Task: estimate the r²SCAN+rVV10 result for CsLi2As (Pmmn).
Answer: average volume per atom 26.4 Å³ per atom

Task: estimate the DFT (r2SCAN) result for hexagonal K2GeF6 (P63mc).
Answer: average volume per atom 14.5 Å³ per atom
Measurements on K2GeF6 (P-3m1) find a volume of 14.13 Å³/atom (diffraction).

Q: What does r²SCAN+D4 give for ordered NbS2I0.5Br1.5 (Cm)?
A: The average volume per atom is 24.9 Å³ per atom.

Q: What does DFT (r2SCAN) give for CsBrF (Pmma)?
A: The average volume per atom is 30.6 Å³ per atom.

Task: estimate the r²SCAN+rVV10 result for K2MoO4 (C2/m).
Answer: average volume per atom 17.6 Å³ per atom
In the lab, it shows a volume of 18.21 Å³/atom (diffraction).

Q: What does r²SCAN+rVV10 give for CaIn2 (P63/mmc)?
A: The average volume per atom is 26.6 Å³ per atom.

Q: What does DFT (r2SCAN) give for LiAs (P212121)?
A: The average volume per atom is 18.6 Å³ per atom.
In experiments on LiAs (P21/c), the volume is 18.01 Å³/atom (diffraction).

Q: What does DFT-PBEsol give for ScAl7 (Fm-3m)?
A: The average volume per atom is 16.7 Å³ per atom.

Q: What does r²SCAN+rVV10 give for SiSe2 (I-42d)?
A: The average volume per atom is 25.6 Å³ per atom.
In the lab, SiSe2 (Ibam) shows a volume of 28.25 Å³/atom (diffraction).

Task: estimate the DFT (r2SCAN) result for Sc4N3S (P63/mmc).
Answer: average volume per atom 12.8 Å³ per atom

Q: What does DFT (r2SCAN) give for ThBeB5 (P4mm)?
A: The average volume per atom is 10.5 Å³ per atom.

Task: estimate the DFT (r2SCAN) result for Li4PdH4 (P4/mmm).
Answer: average volume per atom 9.0 Å³ per atom

Task: estimate the DFT (r2SCAN) result for Zr2NbIn (P4/mmm).
Answer: average volume per atom 21.3 Å³ per atom

Task: estimate the r²SCAN+rVV10 result for ThGeTe (Imm2).
Answer: average volume per atom 27.1 Å³ per atom

Q: What does DFT-PBEsol give for Li3Ge2 (P4/mbm)?
A: The average volume per atom is 16.4 Å³ per atom.

Task: estimate the DFT (r2SCAN) result for CsScO2 (Pna21).
Answer: average volume per atom 21.0 Å³ per atom

Q: What does HSE06+D3 give for HfGeTe4 (Cmc21)?
A: The average volume per atom is 27.1 Å³ per atom.
Measurements on it find a volume of 29.03 Å³/atom (290 K, diffraction).

Q: What does DFT (r2SCAN) give for RhBe3 (I4/mmm)?
A: The average volume per atom is 9.5 Å³ per atom.

Task: estimate the DFT (r2SCAN) result for KNaTeS2 (Pmn21).
Answer: average volume per atom 27.7 Å³ per atom

Task: estimate the DFT (r2SCAN) result for LiVAs (Pnma).
Answer: average volume per atom 14.8 Å³ per atom

Q: What does r²SCAN+rVV10 give for schafarzikite-type ZnSb2O4?
A: The average volume per atom is 15.2 Å³ per atom.
Experiment gives it a volume of 15.28 Å³/atom (diffraction).

Task: estimate the DFT (r2SCAN) result for Li3MgPt2Ge2 (P-4m2).
Answer: average volume per atom 14.2 Å³ per atom

Q: What does r²SCAN+rVV10 give for NaSr2Sn3 (Cmcm)?
A: The average volume per atom is 33.3 Å³ per atom.

Task: estimate the r²SCAN+rVV10 result for LuSCl (Pbcn).
Answer: average volume per atom 29.1 Å³ per atom